formula, symmetry, theory, calculated band gap [eV], expt.
Sn₄GeSbI, Fdd2, r²SCANh, 0.6, -
Na2BiSbSe4, C2, G0W0 with spin-orbit coupling, 0.7, -
Mg₄LuKS₆, R3̄m, HSE06, 3.8, -
ilmenite-type ZnSiO3, R-3, HSE06, 6.0, -
In8Te12S3, C2/c, HSE06, 1.6, -
AsP, P3m1, HSE06, 1.0, "P0.5As0.5 (alloy, Cmce): band gap = 0.26 eV (absorption edge from polarised infrared reflection)"
InAgSr₂AsPH₂, R3m, r2SCAN, 0.1, -
Tl2PtAs4Se8, P-1, HSE06, 1.4, -
Ge3SiS8, P-4, DD-RSH-CAM with spin-orbit coupling, 4.0, -
Pb2Se11, P21, HSE06, 1.6, -
Be₂ZnAg₆Si₃Se₁₂, I4̄, HSE06, 2.3, -
Li2Ga2Nb2O9, P-3c1, HSE06, 4.5, -
Bi₂NOF₁₁, P1, HSE06, 4.5, -
InAuLa₄, P4/mmm, PBEsol, 0.0, -
Al₂PtTe₄, I4/m, HSE06+D3, 2.1, -
NiMgO₂, R3̄m, HSE06, 5.2, -